{"compound": "Hf2ZrNbO8", "space_group": "Pmm2", "system": "+1.5% biaxial strain in the (001) plane", "method": "GGA-PBE", "energy relative to the unstrained structure [meV atom⁻¹]": 8.258, "mean in-plane normal stress in the tension-positive convention [GPa]": 8.033}
{"compound": "Cu2ThGe2", "space_group": "P4/nmm", "method": "r2SCAN+SOC", "mean atomic volume [Å³/atom]": 18}
{"compound": "wurtzite GaAs", "space_group": "P63mc", "method": "GGA-PBE", "mean atomic volume [Å³/atom]": 24, "lab value": "GaAs (F-43m): volume 22.59 Å³/atom (diffraction)"}
{"compound": "vanadium(III) nitride", "space_group": "P63/mmc", "method": "GGA-PBEsol", "lowest Γ-point phonon frequency excluding acoustic modes (imaginary reported as negative) [cm^-1]": 292.1}
{"compound": "Sn2Co3", "space_group": "R-3m", "system": "+3% biaxial strain in the (0001) plane", "method": "GGA-PBE", "remark": "doubtful", "mean atomic volume [Å³/atom]": 16}
{"compound": "PdCo3Fe4", "space_group": "Cmmm", "method": "MACE-MPA-0 (machine-learned potential)", "lowest Γ-point phonon frequency excluding acoustic modes (imaginary reported as negative) [cm^-1]": 111.9}
{"compound": "Ni3Co3FeMn", "space_group": "P4mm", "system": "+4.5% uniaxial strain along [001]", "method": "CHGNet 0.3.0 (machine-learned potential)", "mean atomic volume [Å³/atom]": 11}
{"compound": "NbMo3S8", "space_group": "P-6m2", "method": "GGA-PBEsol", "remark": "doubtful: it includes the strain energy of another functional's geometry", "formation energy [eV per atom]": -1.2}
{"compound": "Hg6Mg2SeSTe6", "space_group": "R3m", "method": "PET-OMat-S (machine-learned potential)", "GH [GPa]": 13.05, "E_Hill [GPa]": 34.73, "C11 [GPa]": 55.15, "C12 [GPa]": 24.33, "C13 [GPa]": 21.38, "C33 [GPa]": 63.72}
{"compound": "orthorhombic tridymite (SiO2)", "space_group": "C2221", "method": "non-SCC DFTB (tight binding)", "mean atomic volume [Å³/atom]": 14, "lab value": "volume 15.08 Å³/atom (diffraction)"}
{"compound": "Zn2HgCdS4", "space_group": "P3m1", "method": "PBE+D3", "hole conductivity effective mass (directional harmonic mean) [m0]": 0.319}
{"compound": "cristobalite-type germanium(IV) oxide", "space_group": "P41212", "method": "rev-vdW-DF2", "mean atomic volume [Å³/atom]": 15, "lab value": "GeO2 (P42/mnm): volume 9.26 Å³/atom (diffraction)"}
{"compound": "Ti4GeSi7", "space_group": "C2", "system": "+2.4% uniaxial strain along [001]", "method": "GGA-PBE", "mean density of states in a window of roughly ±0.4 eV centred on EF [states/eV per atom]": 0.393, "energy relative to the unstrained structure [meV atom⁻¹]": 8.841, "applied uniaxial stress (σ > 0 for tension) [GPa]": 7.843}
{"compound": "Zr3Ti3C4", "space_group": "P3m1", "method": "r²SCAN", "mean atomic volume [Å³/atom]": 14}
{"compound": "WTaCN", "space_group": "Pmm2", "system": "+3% uniaxial strain along [001]", "method": "rev-vdW-DF2", "mean density of states in a window of roughly ±0.2 eV centred on EF [states/eV per atom]": 0.093, "energy relative to the unstrained structure [meV atom⁻¹]": 16.94, "applied uniaxial stress (σ > 0 for tension) [GPa]": 16.83}
{"compound": "InY3N4", "space_group": "R-3m", "method": "r²SCAN", "calculated band gap [eV]": 1.3}
{"compound": "TaTiC2", "space_group": "P4/mmm", "method": "r²SCAN", "formation energy [eV per atom]": -1.0}
{"compound": "CdSe", "space_group": "Fm-3m", "method": "DFT-LDA", "remark": "doubtful", "mean density of states in a window of roughly ±0.2 eV centred on EF [states/eV per atom]": 0.229}
{"compound": "titanium orthosilicate", "space_group": "P-3m1", "method": "MACE-MPA-0 (machine-learned potential)", "mean atomic volume [Å³/atom]": 21}
{"compound": "MoSnNb2S8", "system": "two-dimensional structure, +3.2% uniaxial strain along a shortest lattice vector, other dimensions held", "method": "GGA-PBE", "E_vac − EF [eV]": 6.0}
{"compound": "CaMgSi", "space_group": "Pnma", "system": "+2.4% uniaxial strain along [001]", "method": "r²SCAN", "energy relative to the unstrained structure [meV atom⁻¹]": 3.080, "applied uniaxial stress (σ > 0 for tension) [GPa]": 1.831}
{"compound": "raspite (lead tungsten oxide)", "space_group": "P21/c", "system": "-0.5% uniaxial strain along [100]", "method": "GGA-PBE", "remark": "doubtful", "me* [m0]": 1.60}
{"compound": "willemite-II trisilicon tetranitride", "space_group": "I-43d", "method": "PET-OMAD-S+D3(BJ) (machine-learned potential)", "formation energy [eV per atom]": -1.3, "lab value": "Si3N4 (phase not stated): formation enthalpy -787.8 kJ/mol (298.15 K)"}
{"compound": "Ag3Co3Fe2", "space_group": "P4mm", "method": "PET-OMat-S (machine-learned potential)", "lowest Γ-point phonon frequency excluding acoustic modes (imaginary reported as negative) [cm^-1]": 89.28}